Simulation summary

At the PBEsol level, Pd<sub>3</sub>Ir<sub>2</sub>NiSi<sub>3</sub> (space group Pm) shows a mean first-shell distance ⟨R⟩ for the Ir site of 2.672 Å.
At the r2SCAN level, TaNbP2 (space group Imm2) shows a B<sub>0</sub> of 204 GPa.
According to PET-OMAD-S (machine-learned potential), Ge3Si3N8 (space group Imm2) (+1% biaxial strain in the (001) plane) has a volume per atom of 9.2 Å³/atom.
At the PBE+U level, Cd<sub>3</sub>RhCrO<sub>6</sub> (space group R-3c) shows a highest spin magnetic moment among all atomic sites of 2.930 μB.
According to PBE, Sr2MgReS6 (space group Fm-3m) (started as I4/mmm) has a calculated density of 4.299 g cm⁻³, a mean distance to the closest neighbouring atom of 2.574 Å, a lattice parameter a of 9.630 Å and a minimum pair distance r<sub>min</sub> around Re sites of 2.352 Å.
According to GW (G0W0@PBE), ScTaO<sub>4</sub> (space group P-4m2) (at 4 GPa) has a theoretical E<sub>gap</sub> of 3.81 eV.
According to PBEsol, ordered Sn<sub>0.75</sub>Si<sub>0.25</sub>C (space group P-43m) (+0.75% biaxial strain in the (001) plane) (remark: without LO-TO splitting) has an ω<sub>max</sub>(Γ) of 683 cm-1.
According to PBE, ordered InP<sub>0.5</sub>Sb<sub>0.5</sub> (space group R3m) (at 2 GPa) has a volume per atom of 30.0 Å³/atom.
According to PBE, L12 Fe<sub>3</sub>Al has a volume per atom of 12.2 Å³/atom.
According to LDA, CoPtAl (space group F-43m) has a total magnetic moment per atom of 0.56 μB per atom.
In the lab, unstrained InP (cubic (-43m), F-43m) shows a band gap of 1.35 eV. At the HSE06 level, zinc-blende InP (space group F-43m) (-1% biaxial strain in the (001) plane) shows a theoretical E<sub>g</sub>^dir of 1.355 eV.
At the PET-OMat-S (machine-learned potential) level, Hg<sub>2</sub>AsF (space group P-6m2) (-1.5% biaxial strain in the (0001) plane) shows an E<sub>strain</sub> of 3.814 meV/atom and a mean in-plane normal stress in the tension-positive convention of -1.775 GPa.
At the GFN1-xTB (tight binding) level, NbW<sub>2</sub>MoSe<sub>8</sub> (space group Pmm2) (-1.2% uniaxial strain along [001]) (remark: doubtful: the average over energy may be far from the value at the Fermi level itself, and can even change the other way) shows an electronic DOS in a window of about ±0.4 eV centered on the Fermi energy of 0.308 states/eV per atom.
According to PBE+U, RbSbV<sub>2</sub>O<sub>7</sub> (space group P2/c) has a highest spin magnetic moment among all atomic sites of 1.060 μB.
According to r2SCAN, PbSi<sub>5</sub>C<sub>6</sub> (space group P31m) has a volume per atom of 11.4 Å³/atom.
According to PBE, YGaN<sub>2</sub> (space group P-4m2) (-1.5% uniaxial strain along [001]) has a volume per atom of 14.9 Å³/atom.
At the PBEsol level, Hf<sub>2</sub>TiVO<sub>8</sub> (space group Cm) shows a volume per atom of 12.9 Å³/atom.
According to rSCAN, FeTe (space group Cmcm) has a total magnetic moment per atom of 0.00 μB per atom.
At the WC level, NbS2Cl2 (space group C2/m) shows a harmonic mean of the directional hole effective masses of 2.168 m_0.
At the PBE level, a sheet of InAsS4 (+1% biaxial strain in its plane) shows a mean distance to the closest neighbouring atom of 2.463 Å, a vertical distance between the top and bottom atoms of 2.885 Å, a shortest As–neighbor distance in the first coordination shell of 2.402 Å and a first-shell As bond distance (max.) of 2.481 Å.
At the PBEsol level, cubic TlCrF<sub>3</sub> shows a volume per atom of 14.4 Å³/atom.
At the PBE level, SrCu<sub>2</sub>O<sub>2</sub> (space group I4<sub>1</sub>/amd) (+1% biaxial strain in the (001) plane) shows a volume per atom of 15.4 Å³/atom.
At the EAM (force field) level, NiCu<sub>3</sub> (space group Pm-3m) shows a volume per atom of 11.6 Å³/atom.
At the r2SCAN level, Cd<sub>5</sub>MgS<sub>5</sub>Se (space group P3m1) (at 0.5 GPa) shows a lattice parameter a of 4.157 Å, a lattice parameter c of 20.29 Å, a calculated density of 4.516 g cm⁻³, a mean distance to the closest neighbouring atom of 2.533 Å and an average distance from the Mg site to its 4 nearest neighbors of 2.512 Å.
As measured, unstrained PtS (P42/mmc) has a volume of 18.36 Å³/atom (diffraction). According to PBEsol, PtS (space group P4<sub>2</sub>/mmc) (+1.5% biaxial strain in the (100) plane) has a volume per atom of 18.6 Å³/atom.
At the HSE06@PBE level, Ba2ZrPbO6 (space group I4/m) (-0.8% biaxial strain in the (001) plane) shows a theoretical E<sub>g</sub>^dir of 3.986 eV.
At the PBE level, Ba<sub>2</sub>Ni<sub>3</sub>P<sub>4</sub> (space group Ibam) shows a highest spin magnetic moment among all atomic sites of 0.000 μB.
At the PBE level, Mg<sub>5</sub>ZnO<sub>6</sub> (space group C2/m) (+3% shear strain between [001] and [010]) (remark: doubtful) shows a harmonic mean of the directional hole effective masses of 1.726 m_0.
According to MACE-MPA-0 (machine-learned potential), zinc-blende Si<sub>0.5</sub>Ge<sub>0.5</sub> (space group F-43m) has a Voigt–Reuss–Hill shear modulus of 42.90 GPa, a VRH Young's modulus of 108.1 GPa, a C11 of 115.4 GPa, a C12 of 55.09 GPa and a C44 of 54.33 GPa.
At the PBE level, Zr<sub>2</sub>MnAs<sub>2</sub> (space group P6<sub>3</sub>/mmc) shows a lattice parameter a of 4.121 Å and a lattice parameter c of 12.05 Å.
When AgI (F-43m) is measured, the band gap is 2.8 eV (zincblende). According to r2SCAN, AgI (space group F-43m) (started as I-4m2) has a theoretical E<sub>g</sub>^dir of 1.757 eV.
At the r2SCAN level, ordered Ge<sub>0.125</sub>Si<sub>0.875</sub>C (space group R3m) shows a theoretical E<sub>gap</sub> of 1.72 eV.